Simulation summary

1. ordered TaAs₀.₅P₀.₅ (Imm2), (100)-plane biaxial strain: +1.6%: DFT (PBEsol) elastic strain energy 8.193 meV per atom, average of the two in-plane principal stresses (tension taken as positive) 5.080 GPa
2. TiAl (Pmmm), atomic ordering with Pmmm symmetry: DFT (PBE) density of states within about 0.4 eV of the Fermi energy 0.997 states/eV per atom
3. In₇NP₃As₃ (Imm2): DFT (PBEsol) calculated E_gap 0.0 eV
4. NbW2Mo3 (C2/m), -0.8% biaxial strain in the (010) plane: r2SCAN meta-GGA density of states within about 0.2 eV of the Fermi energy 0.433 states/eV per atom, elastic strain energy 3.019 meV per atom, average of the two in-plane principal stresses (tension taken as positive) -3.818 GPa
5. ordered Sn₀.₅Si₀.₅O₂ (P2), (100)-plane biaxial strain: -1.6%: MACE-MPA-0 (machine-learned potential) cell volume per atom 14 Å^3/atom
6. GaBP₂ (P-4m2): AM05 calculated minimum vertical band gap 0.698 eV
7. Re2MoO9 (Cmmm): DFT (PBEsol) (remark: doubtful) density of states within about 0.4 eV of the Fermi energy 0.309 states/eV per atom
8. SrMg₂N₂ (P4mm), [100] axis strained uniaxially by -0.5%: DFT (PBEsol) unit cell dimension c 5.694 Å, crystallographic density D_x 3.378 g/cm³, nearest-neighbor distance averaged over all atoms 2.147 Å, shortest N–X distance (X in the first shell) 2.034 Å, maximum first-shell bond length around nitrogen 2.224 Å, ⟨ε_⊥⟩ 0.072 %
9. ZnGeN2 (P3m1), on the lattice of ZnSiN2: HSE06 hybrid DFT calculated minimum vertical band gap 0.726 eV; vs measured: unstrained ZnGeN2 (Pna21): band gap = 3.4 eV (direct)
10. ordered SnS₁.₂₅Se₀.₇₅ (Cm), (100)-plane biaxial strain: -1.5%: DFT (PBEsol) a-axis lattice constant 12.81 Å, unit-cell parameter b 7.438 Å, unit cell dimension c 7.264 Å, crystallographic density D_x 5.038 g/cm³, nearest-neighbor distance averaged over all atoms 2.596 Å, shortest S–X distance (X in the first shell) 2.562 Å
11. MnNiTe₂ (R-3m): DFT (PBEsol) density of states within about 0.2 eV of the Fermi energy 0.519 states/eV per atom, Fermi-surface average of v_F 4.533 10⁵ m/s, spin polarization around the Fermi energy 14.59 %, largest single-site spin moment (m_max) 3.703 μ_B
12. BiSc₅Se₂Te₇, nanosheet: r2SCAN meta-GGA (remark: doubtful) CBM depth below vacuum 4.9 eV
13. Sr₂PbRuO₆ (P4/mmm): DFT-LDA net magnetic moment μ 0.2 Bohr magnetons per atom
14. Ga₆P₃AsSb₂ (Pm): SevenNet-0 (machine-learned potential) cell volume per atom 24 Å^3/atom
15. 2H-AgNiO2 (P63/mmc): DFT (PBE) cell volume per atom 12 Å^3/atom; vs measured: AgNiO2 (R-3m): volume = 11.45 Å³/atom (diffraction)
16. ordered HfGe₀.₅Si₀.₅O₄ (Pm): PW91 (remark: doubtful: it includes the strain energy of another functional's geometry) enthalpy of formation -2.7 eV/atom
17. Li5TaO5 (C2/m): LAK calculated E_gap 4.5 eV
18. MnPdPt₂ (P4mm): r2SCAN meta-GGA density of states within about 0.2 eV of the Fermi energy 0.798 states/eV per atom, spin polarization around the Fermi energy 23.37 %, largest single-site spin moment (m_max) 4.091 μ_B
19. monoclinic HfO₂: PW91 calculated E_gap 3.9 eV; vs measured: band gap = 5.7 eV (monoclinic)
20. CSi₃O₈ (P3): SevenNet-l3i5 (machine-learned potential) enthalpy of formation -2.3 eV/atom
21. TiAl₃ (I4/mmm), lattice parameters set to HfAl₃ values: optB88-vdW density of states within about 0.2 eV of the Fermi energy 0.359 states/eV per atom
22. MnFe₂CoNi₈ (P4mm): DFT (PBE) net magnetic moment μ 1.3 Bohr magnetons per atom
23. ReFeAs (P-62m), under an applied pressure of 2.5 GPa: DFT (PBE) cell volume per atom 13 Å^3/atom
24. ordered Zn₀.₅Cd₀.₅Se₀.₇₅Te₀.₂₅ (P3m1): DFT (PBE) (remark: doubtful: it includes the strain energy of another functional's geometry) enthalpy of formation -0.6 eV/atom